## KAuSe$_{2}$ (P4/mbm, no. 127), under biaxial strain of -1% in the (100) plane
r2SCAN meta-GGA results
mean atomic volume: 28 Å^3/atom
observed: unstrained KAuSe2 (P4/mbm): volume 27.16 Å³/atom (diffraction)

## NaOsF$_{6}$ (R$\bar{3}$m, no. 166)
DFT-LDA results
effective mass of electrons: 3.59 m0